Simulation summary

Formula & Space group & System & Functional & Remark & Result & measured \\
\hline
pyrochlore scandium disilicate & - & under an applied pressure of 2 GPa & DFT-PBEsol & - & cell volume per atom 9.0 Å3/atom & Sc2Si2O7 (C2/m) at ambient pressure: volume 11.47 Å³/atom (diffraction) \\
ZrTiNbAu & P4mm, #99 & - & DFT-HSE06 & - & D(E) averaged from about 0.2 eV below to about 0.2 eV above EF 0.790 states/eV per atom & - \\
AuIn2Ga & R3m & - & DFT-PBEsol & - & direction-averaged ρλ 10.90 10⁻¹⁶ Ω m²; resistivity–mean free path product in the basal plane 11.49 10⁻¹⁶ Ω m²; ρλ product along [001] 9.890 10⁻¹⁶ Ω m²; Poisson's ratio (Hill) 0.419; polycrystalline P-wave velocity 2.833 km/s; transverse elastic wave velocity in the polycrystal 1.058 km/s & - \\
Cu5ZnSe & P4/mmm & on the lattice of Ni5ZnSe & DFT-HSE06 & - & calculated electronic band gap 0.00 eV & - \\
NaBiHf2O6 & R3, #146 & uniaxial strain ∥ [11-20]: +3%, transverse dimensions constant & DFT (LDA) & - & calculated electronic band gap 3.28 eV & - \\
CdIn2SiAs4 & I-42m & - & PET-OMAD-S (machine-learned potential) & without LO-TO splitting & highest phonon wavenumber at q = 0 (without LO–TO splitting) 366 cm⁻¹ & - \\
ZnCdTe2 & Pmn21, #31 & - & DFT-HSE06 & doubtful: it includes the strain energy of another functional's geometry & alloy formation enthalpy from the P42/mnm parent compounds ZnTe and CdTe 18.56 meV/atom & - \\
Zn3STe2 & Cmc21, #36 & - & Stillinger-Weber (force field) & - & arithmetic mean of the Voigt and Reuss shear moduli 31.85 GPa; VRH-averaged elastic modulus E 84.75 GPa; Poisson's ratio (Hill) 0.330; polycrystalline P-wave velocity 4.885 km/s; transverse elastic wave velocity in the polycrystal 2.459 km/s; Debye temperature from elastic wave velocities 279.3 K & - \\
Sr4HfPbO8 & P2/m & +6.75% shear strain between [001] and [010] & DFT-PBEsol & without LO-TO splitting & highest phonon wavenumber at q = 0 (without LO–TO splitting) 618 cm⁻¹ & - \\
GeSi5C6 & P-4m2, #115 & cell parameters taken from SnSi5C6 & M11 & - & calculated minimum direct band gap 7.054 eV & - \\
Mg2Sc2Ni & Fmmm, #69 & - & BLYP & - & D(E) averaged from about 0.4 eV below to about 0.4 eV above EF 0.771 states/eV per atom & - \\
CsMgBeBr5 & P1 & - & DFT-HSE06 & without LO-TO splitting & highest phonon wavenumber at q = 0 (without LO–TO splitting) 557 cm⁻¹ & - \\